AgY3As2Te2 (P-4m2) was studied in PBEsol (remark: doubtful: it relaxed to a cell whose proportions differ from the given one's by over 8%), where its volume equals 29.5 Å³/atom.
ThSi2-type YSi2 was studied in PET-OMat-S (machine-learned potential), where its volume equals 19.3 Å³/atom. Experimentally, YSi2 (P6/mmm) has a volume of 17.53 Å³/atom (diffraction).
SrCaY4O8 (Amm2) (+2.4% biaxial strain in the (001) plane) was studied in r²SCAN, where its volume equals 15.0 Å³/atom.
Within MACE-MPA-0 (machine-learned potential), monoclinic K2HgSnS4 (potassium mercury tin sulfide) (C2, monoclinic) is found to have a volume of 29.2 Å³/atom.
monoclinic ordered GeSe0.25Te0.75 (Pm, monoclinic) was studied in rev-vdW-DF2, where its volume equals 26.7 Å³/atom.
Within r²SCAN, TaNiGa (P-62m) is found to have a volume of 14.1 Å³/atom.
tetragonal Fe-Pt-Pd compound FePt4Pd3 (I4/mmm, tetragonal) was studied in revTPSS, where its volume equals 14.5 Å³/atom.
trigonal TiCrAlC (titanium chromium aluminum carbide) (P-3m1, trigonal) was studied in PBEsol, where its volume equals 12.2 Å³/atom.
trigonal CdHgZn4Te6 (cadmium mercury zinc telluride) (P3m1, trigonal) was studied in r²SCAN, where its volume equals 30.8 Å³/atom.
monoclinic Ga2Al3BAs6 (Cm, monoclinic) ((010)-plane biaxial strain: +2.4%) was studied in PET-OMAD-S (machine-learned potential), where its volume equals 21.9 Å³/atom.
ScHfTaO6 (P-31c) was studied in PBEsol, where its volume equals 12.0 Å³/atom.
Within PBEsol, MnCu5As (P4/mmm) is found to have a volume of 13.3 Å³/atom.
rhombohedral Ca4O3 (calcium oxide) (R-3m, rhombohedral) (under 4 GPa pressure) was studied in PET-OMAD-S (machine-learned potential), where its volume equals 15.8 Å³/atom.
tetragonal Fe2NiB (iron nickel boride) (I-4, tetragonal) ([100] axis strained uniaxially by +4.5%) was studied in r²SCAN (remark: doubtful: the cells may differ in a second way, such as a distortion that only some of them made, so their differences needn't come from the stated change), where its volume equals 9.7 Å³/atom.
orthorhombic ordered Sr2AsCl0.5Br0.5 (Cmmm, orthorhombic) (P2/m ordering, 62% unlike pairs) was studied in PET-MAD-S 1.6+D3(BJ) (machine-learned potential), where its volume equals 30.4 Å³/atom.
orthorhombic Al6P4SbAs (C222, orthorhombic) was studied in GFN1-xTB (tight binding), where its volume equals 21.9 Å³/atom.